First-principles data

B2PAs (space group #115), at 16 GPa
functional: r2SCAN
volumetric change: -8.348 %

Ba3In2WO9 (space group #164)
functional: HISS+SOC
computed direct gap Eg,dir: 4.382 eV

Y4Te3SeF4 (space group #8)
functional: PBEsol
remark: doubtful
static εr: 23

SrCaPBr (space group #160)
functional: r2SCAN
conduction-band effective mass: 0.47 m_0

CuCrO2 (space group #63), +1.5% uniaxial strain along [100]
functional: PET-OMat-S (machine-learned potential)
average volume per atom: 12 A^3/atom
measured: unstrained CuCrO2 (R-3m): volume 10.91 Å³/atom (diffraction)

K2CdThTe3S (space group #6)
functional: r2SCAN+D4
orientationally averaged effective hole mass (harmonic average): 0.656 m_0

Ba2GeSe4 (space group #11)
functional: LDA
computed direct gap Eg,dir: 1.359 eV

Nb2Si (space group #189)
functional: r2SCAN
average volume per atom: 16 A^3/atom

AlZr2Ti (space group P4/mmm)
functional: PBEsol+SOC
DOS near EF (about ±0.2 eV): 1.100 states/eV per atom
Fermi velocity averaged over the Fermi surface: 3.193 10⁵ m/s

KClF2 (space group R-3m)
functional: r2SCAN+D4
static εr: 6

Si7C (space group #25), +2.4% uniaxial strain along [010], other dimensions held
functional: r2SCAN
average nearest-neighbor distance ⟨dNN⟩: 2.155 Å
distance from silicon to the closest atom in its first coordination shell: 1.956 Å
largest Si–ligand distance in the first coordination shell: 2.447 Å

IrRuO4 (space group #113), 2 + 2 superlattice
functional: PBEsol
phonon-limited basal-plane resistivity at 300 K: 11.69 μΩ·cm
phonon-limited electrical resistivity ρc at 300 K: 24.32 μΩ·cm
electron-phonon coupling parameter: 0.220
mean free path le of conduction electrons at 300 K: 11.44 nm